Simulation summary

compound & space group & system & theory & remark & result & experiment \\
\hline
Sr$_{2}$Bi$_{2}$S$_{7}$ & Imma, #74 & - & r2SCAN & doubtful & mean density of states in a window of roughly ±0.4 eV centred on E$_{F}$ 0.221 states/eV per atom & - \\
GaAl4As5 & I-4m2 & +2% uniaxial strain along [110] & PBEsol & doubtful & m$_{e}$* 0.16 mₑ & - \\
NbCo$_{2}$NiSi$_{5}$ & P3m1, #156 & - & GFN1-xTB (tight binding) & - & cell volume per atom 14.6 A^3/atom & - \\
C$_{4}$F$_{6}$ & R$\bar{3}$m, #166 & at a pressure of 1.5 GPa & HSE06+D3 & - & cell volume per atom 12.3 A^3/atom & - \\
Sr6Ga2O & Fm-3m & - & MACE-MPA-0 (machine-learned potential) & - & modulus of rigidity (Hill average) 15.08 GPa; VRH-averaged elastic modulus E 36.93 GPa; elastic stiffness c11 35.54 GPa; elastic stiffness c12 15.73 GPa; elastic stiffness c44 19.99 GPa; Hill-averaged Poisson ratio 0.224 & - \\
YInTi$_{2}$O$_{7}$ & Imma, #74 & - & HSE06 & - & theoretical minimum direct band gap 3.128 eV & - \\
CaTiF$_{5}$ & C2/c, #15 & - & vdW-DF2 & - & net spin moment 0.14 μB/atom & - \\
MnCoCdSi & P4mm, #99 & - & revTPSS & - & net spin moment 0.64 μB/atom & - \\
M-GdNbO$_{4}$ & - & ε$_{biax}$ = +2% in the (001) plane & PBEsol & - & distance from O to its farthest first-shell neighbor 1.904 Å; out-of-plane strain ε$_{⊥}$ for the (001) orientation -1.827 % & - \\
LaLiCdAs$_{2}$ & P3m1, #156 & ε$_{biax}$ = -0.75% in the (0001) plane & mTASK & - & reciprocal of the direction-averaged inverse hole effective mass 0.281 mₑ & - \\
SrMnTeO$_{6}$ & P312, #149 & - & r2SCAN+rVV10 & - & m$_{e}$* 1.03 mₑ & - \\
Fe$_{7}$Pd$_{9}$ & I4/mmm, #139 & ε$_{biax}$ = +0.5% in the (110) plane & SevenNet-l3i5 (machine-learned potential) & not the ground state; doubtful: it relaxed to a cell whose proportions differ from the given one's by over 8% & cell volume per atom 14.2 A^3/atom & - \\
PrNi$_{5}$ & P6/mmm, #191 & - & PBEsol & - & cell volume per atom 13.0 A^3/atom & volume = 14.12 Å³/atom (diffraction) \\
Hf$_{4}$NbWSe$_{6}$Te$_{6}$ & P1, #1 & - & vdW-DF & doubtful: it includes the strain energy of another functional's geometry & ΔE$_{f}$ -0.81 eV/atom & - \\
Ba$_{2}$Ag$_{2}$ZrSe$_{4}$S & Cm, #8 & - & GW (G0W0@r2SCAN) & - & theoretical minimum direct band gap 1.347 eV & - \\
MgTe & F$\bar{4}$3m, #216 & ε$_{biax}$ = +0.5% in the (110) plane & WC & - & cell volume per atom 33.7 A^3/atom & unstrained MgTe (P63mc): volume = 32.42 Å³/atom (diffraction) \\
hcp Cu & P6$_{3}$/mmc, #194 & ε$_{biax}$ = +3% in the (0001) plane & PBEsol & - & cell volume per atom 11.8 A^3/atom & unstrained Cu (Fm-3m): volume = 11.49 Å³/atom (180 K, diffraction) \\
Bi$_{2}$Ir$_{2}$O$_{7}$ & Fd$\bar{3}$m, #227 & ε$_{biax}$ = +1.5% in the (111) plane & LAK & - & mean density of states in a window of roughly ±0.4 eV centred on E$_{F}$ 0.360 states/eV per atom; strain energy 5.316 meV per atom; average in-plane normal stress (+ tensile, − compressive) 4.643 GPa & - \\
Mg4La2AuAg & Amm2 & Amm2 order with 67% unlike pairs & r2SCAN & - & cell volume per atom 24.9 A^3/atom & - \\
ZnPbHg$_{6}$S$_{8}$ & Pm, #6 & - & TASK & - & m$_{e}$* 0.22 mₑ & - \\
Fe5Pb & Cmmm & - & PET-OMat-S (machine-learned potential) & without LO-TO splitting & top zone-centre optical mode 276 cm-1 & - \\
BeSrCaFeO$_{6}$ & F$\bar{4}$3m, #216 & - & PBEsol & - & theoretical band gap E$_{g}$ 0.00 eV & - \\
Pb3Hg2S5 & C2/m & - & HSE06 & - & ⟨d⟩ from the Hg site to its 6 NNs 2.891 Å & - \\
Nb3Mo3SnGe & R3 & - & PBEsol & - & cell volume per atom 16.4 A^3/atom & - \\